DFT results

Calculations on rocksalt SrTe (space group Fm-3m) with r²SCAN yield an average volume per atom of 37.6 Å³/atom.
In the lab, CdSe (F-43m) shows a band gap of 1.7 eV (sphalerite, 300 K, direct). With PW91, we obtain for zincblende CdSe a computed VBM–CBM gap of 0.48 eV.
With r2SCAN+D3(BJ), we obtain for the indium gallium aluminum phosphide InGaAlP3 (space group P3m1) a ΔHf of -0.51 eV/atom.
Experiment gives unstrained NaAlSi (anti-PbFCl type, tetragonal, P4/nmm) a resistivity of 900 μΩ cm (single crystal, in the basal plane, 300 K, four-terminal resistivity). With GGA-PBEsol, we obtain for the sodium aluminum silicide NaAlSi (space group P4/nmm) (+2% biaxial strain in the (001) plane, other dimensions held) (remark: doubtful) a bulk resistivity at room temperature of 91.7 μΩ cm.
In experiments on GeO2 (amorphous), the bulk modulus is 23.9 GPa. Calculations on alpha-cristobalite GeO2 with GGA-PBE yield a bulk modulus B0 of 21 GPa.
With GGA-PBEsol, we obtain for the palladium nickel silicide PdNiSi4 (space group R-3m) a ΔHf of -0.35 eV/atom.
Experiment gives Na2O (Fm-3m) at ambient pressure a volume of 14.25 Å³/atom (diffraction). With r²SCAN, we obtain for the sodium oxide Na2O (space group Fm-3m) (at 7.5 GPa) an average volume per atom of 12.5 Å³/atom.
Calculations on intermetallic Ta3Ni (space group Pm-3m) with GGA-PBEsol yield an average volume per atom of 16.0 Å³/atom.
With r²SCAN, we obtain for Ga3P2As (space group I-4m2) an average volume per atom of 21.0 Å³/atom.
With HSE06@PBE, we obtain for BeSO4 (space group I-4) (+2% biaxial strain in the (001) plane, other dimensions held) a computed VBM–CBM gap of 8.91 eV.
Calculations on body-centered cubic Na (+6.75% shear strain between [110] and [001]) with SevenNet-l3i5 (machine-learned potential) yield an E(ε) − E(0) of 2.265 meV/atom and a τ of 0.295 GPa.
As measured, unstrained BP (zincblende, F-43m) has a bulk modulus of 170 GPa. With GGA-PBEsol, we obtain for zinc-blende BP (space group F-43m) (+3.38% shear strain between [110] and [001]) a bulk modulus B0 of 169 GPa.